{"formula": "TiOBr", "case": "two-dimensional structure", "xc": "DFT (LDA)", "DOS within ~0.2 eV of EF [states/eV per atom]": 0.578}
{"formula": "TaScPb2O6", "sg": "Pmm2", "xc": "DFT (LDA)", "remark": "doubtful: it includes the strain energy of another functional's geometry", "formation enthalpy [eV/atom]": -2.7}
{"formula": "V5Si3", "sg": "P63/mcm", "measured": "V5Si3 (I4/mcm): volume 13.21 Å³/atom (diffraction)", "xc": "DFT-PBE", "remark": "doubtful", "V/N [Å³ per atom]": 13}
{"formula": "CoHgBa2O4", "sg": "P4/mmm", "xc": "PET-OMat-S (machine-learned potential)", "remark": "without LO-TO splitting", "highest phonon wavenumber at q = 0 (without LO–TO splitting) [cm⁻¹]": 584}
{"formula": "Ge2ZrNbO6", "sg": "Pmm2", "xc": "revPBE", "DOS within ~0.2 eV of EF [states/eV per atom]": 0.223}
{"formula": "CdZnSeTe", "sg": "P3m1", "xc": "RPBE", "V/N [Å³ per atom]": 32}
{"formula": "MoWS2Se2", "sg": "Pm", "measured": "MoWS2Se2 (alloy, P63/mmc): optical gap 1.74 eV (nanostructure, UV-Vis absorbance)", "xc": "HSE06@PBE", "calculated smallest valence-to-conduction band gap at the same k-point [eV]": 1.589}
{"formula": "alpha-Ga2O3", "case": "(0001) in-plane biaxial strain of -1.5%", "measured": "Ga2O3 (alpha (corundum, rhombohedral), R-3c): electron mass 0.297 m_e (film, in the basal plane, infrared ellipsometry)", "xc": "optB88-vdW", "electron effective mass m* [mₑ]": 0.24}
{"formula": "SnZn2Hg", "sg": "F-43m", "case": "at 4 gigapascals", "xc": "r2SCAN+D3(BJ)", "average vF [10⁵ m/s]": 12.35}
{"formula": "SiO2", "sg": "P6222", "case": "(0001) in-plane biaxial strain of +2%", "measured": "unstrained SiO2 (phase not stated): band gap 9.0 eV (indirect)", "xc": "DFT (r2SCAN)", "calculated E_gap [eV]": 6.1}
{"formula": "cubic perovskite SnCaO3", "xc": "DFT-PBE", "electron effective mass m* [mₑ]": 0.23}
{"formula": "Mn2SbBr", "sg": "R3m", "xc": "rev-vdW-DF2", "net spin moment [μB per atom]": 0.0}
{"formula": "CdSnO3", "sg": "R32", "measured": "CdSnO3 (Pnma): band gap 3.0 eV (powder)", "xc": "PBE+D3", "calculated E_gap [eV]": 0.6}
{"formula": "AgCo3", "sg": "Pmmm", "xc": "DFT-PBEsol", "DOS within ~0.2 eV of EF [states/eV per atom]": 1.120, "average vF [10⁵ m/s]": 2.696, "DOS spin polarization near EF [%]": -72.36, "largest atomic spin magnetic moment [μB]": 1.680}
{"formula": "WS2", "case": "two-dimensional structure, isotropic in-plane strain of +0.5%", "xc": "hybrid DFT (HSE06)", "calculated smallest valence-to-conduction band gap at the same k-point [eV]": 2.336}
{"formula": "Nb4N2O", "sg": "P-6m2", "xc": "DFT-PBEsol", "theoretical density [g cm⁻³]": 7.957, "average nearest-neighbor distance [angstrom]": 2.126, "unit cell dimension a [angstrom]": 3.251, "unit-cell edge length c [angstrom]": 9.479, "average N-site bond length (6 nearest neighbors) [angstrom]": 2.246}
{"formula": "rock-salt HfB", "sg": "Fm-3m", "xc": "DFT-PBEsol", "DOS within ~0.2 eV of EF [states/eV per atom]": 0.538, "average vF [10⁵ m/s]": 6.875}
{"formula": "In3Sn", "sg": "Cmmm", "xc": "DFT-PBE", "softest optical mode frequency at q = 0 (negative if unstable) [cm⁻¹]": 13.05}
{"formula": "SrFe2ZrO6", "sg": "P4/mmm", "case": "at 16 GPa", "xc": "DFT (r2SCAN)", "DOS within ~0.2 eV of EF [states/eV per atom]": 0.341, "DOS spin polarization near EF [%]": -81.90, "largest atomic spin magnetic moment [μB]": 0.935}
{"formula": "CdMgSSe", "sg": "R3m", "xc": "DFT-PBEsol", "calculated smallest valence-to-conduction band gap at the same k-point [eV]": 1.588}
{"formula": "Au2Ni4Ge7", "sg": "C2/m", "xc": "DFT-PBE", "formation enthalpy [eV/atom]": -0.2}
{"formula": "LiCl", "sg": "P63mc", "measured": "LiCl (Fm-3m): highest zone-centre phonon 201 cm⁻¹ (film, far-infrared transmission)", "xc": "PET-MAD-S 1.6 (machine-learned potential)", "remark": "without LO-TO splitting", "highest phonon wavenumber at q = 0 (without LO–TO splitting) [cm⁻¹]": 370}
{"formula": "Ga2B3N4As", "sg": "Imm2", "xc": "DFT (LDA)", "remark": "doubtful", "reciprocal of the direction-averaged inverse hole effective mass [mₑ]": 0.333}
{"formula": "D019 Fe3Sn", "sg": "P63/mmc", "case": "spins ferromagnetic", "measured": "Fe3Sn (P63/mmc): ordered moment 2.2 μB (for Fe, saturation magnetisation)", "xc": "revPBE", "DOS within ~0.2 eV of EF [states/eV per atom]": 0.621, "DOS spin polarization near EF [%]": -3.26, "largest atomic spin magnetic moment [μB]": 2.386}
{"formula": "Cu6Zn", "sg": "R-3m", "case": "-1.5% biaxial strain in the (0001) plane", "xc": "DFT-PBE", "DOS within ~0.2 eV of EF [states/eV per atom]": 0.280}
{"formula": "PbFCl-type LaOCl", "case": "(001) in-plane biaxial strain of -3%", "measured": "unstrained LaOCl (P4/nmm): volume 19.47 Å³/atom (293 K, diffraction)", "xc": "AM05", "V/N [Å³ per atom]": 19}
{"formula": "rutile TaO2", "sg": "P42/mnm", "case": "at 6 gigapascals", "xc": "PW91", "DOS within ~0.2 eV of EF [states/eV per atom]": 0.391}
{"formula": "bcc Ag", "xc": "WC", "DOS within ~0.2 eV of EF [states/eV per atom]": 0.271, "average vF [10⁵ m/s]": 13.94}
{"formula": "Pt3Rh3Hf2B2", "sg": "P4mm", "xc": "DFT-PBE", "DOS within ~0.2 eV of EF [states/eV per atom]": 0.338}
{"formula": "NbInC2", "sg": "P63mc", "xc": "PBE0", "calculated E_gap [eV]": 1.7}
{"formula": "MnP-type NiSi", "sg": "Pnma", "case": "(001) in-plane biaxial strain of +1.5%", "xc": "DFT-PBEsol", "largest Si–ligand distance in the first coordination shell [angstrom]": 2.704, "ε⊥ (normal to the (001) plane) [%]": -1.609}
{"formula": "LuMn4Al8", "sg": "I4/mmm", "case": "+3.6% shear strain between [110] and [001]", "xc": "SCAN", "DOS within ~0.4 eV of EF [states/eV per atom]": 0.556}